{"compound": "rutile TiO2", "space_group": "P42/mnm", "system": "-1.5% biaxial strain in the (100) plane", "method": "rigid-ion Morse (force field)", "volume [Å³/atom]": 10.3, "lab value": "unstrained TiO2 (P42/mnm): volume = 10.39 Å³/atom (300 K, diffraction)"}
{"compound": "Cu3Zn", "space_group": "R-3m", "method": "PET-OMat-S (machine-learned potential)", "volume [Å³/atom]": 12.4}
{"compound": "disilicon dinitride oxide", "space_group": "No. 36", "system": "(010) plane strained biaxially by +1.2%", "method": "PBEsol", "volume [Å³/atom]": 12.2, "lab value": "unstrained Si2N2O (Cmc21): volume = 11.81 Å³/atom (diffraction)"}
{"compound": "Ga₃Y", "space_group": "No. 221", "method": "optB88-vdW", "volume [Å³/atom]": 19.6}
{"compound": "D023 ZrAl3", "space_group": "I4/mmm", "system": "+3% biaxial strain in the (001) plane", "method": "PET-MAD-S 1.6 (machine-learned potential)", "volume [Å³/atom]": 18.0, "lab value": "unstrained ZrAl3 (I4/mmm): volume = 17.26 Å³/atom (diffraction)"}
{"compound": "CdYRbN₂", "space_group": "No. 16", "method": "PBEsol", "volume [Å³/atom]": 24.1}
{"compound": "Al₂LuYO₆", "space_group": "No. 121", "system": "15 GPa", "method": "PBE", "volume [Å³/atom]": 9.5}
{"compound": "lithium metagermanate", "space_group": "No. 36", "system": "(010) plane strained biaxially by +1%", "method": "r²SCAN", "volume [Å³/atom]": 10.7, "lab value": "unstrained Li2GeO3 (Cmc21): volume = 10.66 Å³/atom (diffraction)"}
{"compound": "Cu₃SbSe₄", "space_group": "No. 160", "method": "PET-MAD-S 1.6 (machine-learned potential)", "volume [Å³/atom]": 22.6, "lab value": "Cu3SbSe4 (I-42m): volume = 22.59 Å³/atom (diffraction)"}
{"compound": "ordered SnS₀.₆Se₁.₄", "space_group": "No. 156", "system": "(0001) plane strained biaxially by -3%", "method": "LDA", "volume [Å³/atom]": 23.1}
{"compound": "Sc₃YLu₂O₉", "space_group": "No. 156", "system": "(0001) plane strained biaxially by +1.5%", "method": "r²SCAN", "volume [Å³/atom]": 12.2}
{"compound": "Ti₂CN", "space_group": "No. 166", "method": "PBEsol", "volume [Å³/atom]": 9.6}